Computed values

Q: What does r2SCAN+D3 give for Gd$_4$GaSbS$_9$ (Aea2)?
A: The heat of formation is -1.81 eV per atom.

Experiment gives Cr2AlC (P63/mmc) a longitudinal speed of sound of 7550 m/s (211 MAX phase), a transverse speed of sound of 4770 m/s (211 MAX phase) and a Debye temperature of 648 K (211 MAX phase, calorimetric).
Q: What does r2SCAN+D3 give for MAX-phase chromium aluminum carbide?
A: The longitudinal elastic wave velocity is 8.18 km s⁻¹, the transverse sound velocity is 5.10 km s⁻¹ and the characteristic Debye temperature Θ is 750 K.

In experiments on OsSb2 (Pnnm), the volume is 21.24 Å³/atom (298 K, diffraction).
Task: estimate the vdW-DF2 result for OsSb2 (Pnnm).
Answer: volume per atom 24.4 Å^3/atom

Task: estimate the hybrid DFT (HSE06) result for K2CuNbS4 (Fddd).
Answer: computed energy gap 3.06 eV

Q: What does revPBE give for orthorhombic perovskite NaOsO$_3$?
A: The heat of formation is -1.11 eV per atom.

In the lab, FeGe (P213) shows a volume of 12.89 Å³/atom (diffraction).
Q: What does vdW-DF3-opt2 give for B20 FeGe (P213)?
A: The volume per atom is 12.4 Å^3/atom.

Measurements on Pb4FeSb6S14 (P21/c) find a volume of 23.81 Å³/atom (diffraction).
Task: estimate the optB86b-vdW result for Pb4FeSb6S14 (P21/c).
Answer: volume per atom 23.3 Å^3/atom

In experiments on TiAl (γ, P4/mmm), the shear modulus is 70.1 GPa, the Young's modulus is 175 GPa and the Poisson's ratio is 0.238.
Q: What does vdW-DF2 give for gamma-titanium aluminide (P4/mmm)?
A: The shear modulus of a randomly oriented polycrystal is 64.5 GPa, the isotropic Young's modulus is 161 GPa, the Poisson coefficient ν in the isotropic approximation is 0.248, the elastic stiffness constant C$_{11}$ is 189 GPa, the elastic stiffness constant C$_{12}$ is 55.3 GPa and the elastic stiffness constant C$_{13}$ is 77.6 GPa.

Measurements on Ni2Si (Pnma) find a Young's modulus of 160.88 GPa.
Task: estimate the vdW-DF3-opt2 result for Ni$_2$Si (dinickel silicide) (Pnma).
Answer: shear modulus of a randomly oriented polycrystal 61.7 GPa, isotropic Young's modulus 168 GPa, Poisson coefficient ν in the isotropic approximation 0.360, elastic stiffness constant C$_{11}$ 222 GPa, elastic stiffness constant C$_{12}$ 156 GPa and elastic stiffness constant C$_{13}$ 150 GPa

Q: What does PBE+U give for blue bronze K$_3$Mo$_{10}$O$_{30}$?
A: The net spin moment is 0.02 μ_B/atom.

Task: estimate the DFT (r2SCAN) result for GdRh2Si2 (I4/mmm).
Answer: volume per atom 16.4 Å^3/atom

In experiments on NiO (Fm-3m), the formation enthalpy is -239.7 kJ/mol (298 K, Kubaschewski thermochemical tables).
Task: estimate the rev-vdW-DF2 result for NiO (nickel oxide) (Fm$\bar{3}$m).
Answer: heat of formation -0.74 eV per atom

As measured, CoP (Pnma) has a formation enthalpy of -34 kcal/mol (298 K).
Task: estimate the vdW-DF-cx result for orthorhombic cobalt monophosphide.
Answer: heat of formation -0.66 eV per atom

Measurements on GaN (P63mc) find a volume of 11.52 Å³/atom (diffraction).
Task: estimate the PBEsol, at 300 K with vibrations, on the crystal relaxed again in that result for wurtzite gallium nitride.
Answer: volume per atom 11.5 Å^3/atom

Task: estimate the r2SCANh result for Gd(NO$_3$)(OH)$_2$ (P2$_1$).
Answer: heat of formation -1.60 eV per atom

Q: What does RPBE give for h-holmium manganite?
A: The elastic stiffness constant C$_{33}$ is 289 GPa, the elastic stiffness constant C$_{44}$ is 81.9 GPa and the elastic stiffness constant C$_{66}$ is 53.3 GPa.

In the lab, CdSiAs2 (I-42d) shows a formation enthalpy of -74.5 kJ/mol.
Task: estimate the HSE06+D3 result for chalcopyrite cadmium silicon arsenide.
Answer: heat of formation -0.15 eV per atom

Measurements on CaWO4 (I41/a) find a bulk modulus of 76.5 GPa (scheelite, single crystal, 298 K, adiabatic).
Task: estimate the vdW-DF2 result for CaWO4 (I41/a).
Answer: compression modulus 76 GPa

Q: What does rev-vdW-DF2 give for Cr$_2$GaC (chromium gallium carbide) (P6$_3$/mmc) (remark: in its own antiferromagnetic order)?
A: The net spin moment is 0.00 μ_B/atom.

In the lab, Zn2PN3 (Cmc21) shows a band gap of 3.8 eV (powder, 295 K, diffuse reflectance).
Task: estimate the HSE06+D3 result for Zn$_2$PN$_3$ (Cmc2$_1$).
Answer: computed energy gap 4.35 eV

Task: estimate the DFT (r2SCAN) result for pyrite-type nickel disulfide (Pa$\bar{3}$).
Answer: crystal cohesive energy 3.95 eV per atom

Task: estimate the DFT (r2SCAN) result for calcite-type vanadium borate.
Answer: heat of formation -2.64 eV per atom

Q: What does vdW-DF-cx give for AuCd-type MoPt?
A: The volume per atom is 15.0 Å^3/atom.

Q: What does r2SCAN+D3 give for ulexite (NaCaB$_5$O$_6$(OH)$_6$·5H$_2$O)?
A: The compression modulus is 43 GPa.